Simulation summary

NaYS2 [R-3m] (on the lattice of NaInS2) was studied in DFT-HSE06, where its calculated smallest direct gap equals 3.807 eV.
Within HSE06@PBE, PdMgF₆ [R3̄] is found to have a calculated smallest direct gap of 4.194 eV.
Within GLLB-SC, B1 CaS (+1.6% biaxial strain in (111), no Poisson relaxation) is found to have a calculated smallest direct gap of 5.384 eV. As measured, unstrained CaS (Fm-3m) has a smallest direct gap of 5.34 eV.
Within GW (G₀W₀@PBE), BN [F-43m] is found to have a calculated smallest direct gap of 10.99 eV. When BN (hexagonal (layered), P63/mmc) is measured, the smallest direct gap is 6.42 eV (film, 300 K, photocurrent excitation spectroscopy).
Within AM05, ScBr₃ [Pm3̄m] is found to have a calculated smallest direct gap of 2.397 eV. When ScBr3 (R-3) is measured, the optical gap is 3.5 eV (p to d band edge, approximate, optical absorption).
Within PBE0, B1 SrTe is found to have a calculated smallest direct gap of 3.991 eV. Experimentally, SrTe (Fm-3m) has a smallest direct gap of 3.6 eV (optical spectroscopy).
Within PBE0@PBE, ordered Ga₀.₂₅Al₀.₇₅Sb [P4̄m2] is found to have a calculated smallest direct gap of 2.117 eV.
Mg₃Sb₂ [P3̄m1] (under an applied pressure of 2 GPa) was studied in PBE+D4 (remark: doubtful: the gap is so narrow that the bands may be crossed or inverted), where its calculated smallest direct gap equals 1.164 eV.
Within HSEsol, Ba₂InTaO₆ [Fm3̄m] is found to have a calculated smallest direct gap of 5.806 eV.
zinc-blende BP [F-43m] (+1.5% biaxial strain in the (001) plane) was studied in GW (G₀W₀@PBE), where its calculated smallest direct gap equals 4.080 eV. In the lab, BP (F-43m) shows a smallest direct gap of 4.25 eV (film, photo- and electroreflectance).
SrGaSiH [P3m1] was studied in DFT-PBEsol, where its calculated smallest direct gap equals 1.133 eV.
Within DFT-PBEsol, 2H-SiC (+0.8% equibiaxial strain in (0001)) is found to have a calculated smallest direct gap of 3.744 eV. As measured, unstrained SiC (3C, F-43m) has a smallest direct gap of 6.0 eV (298 K).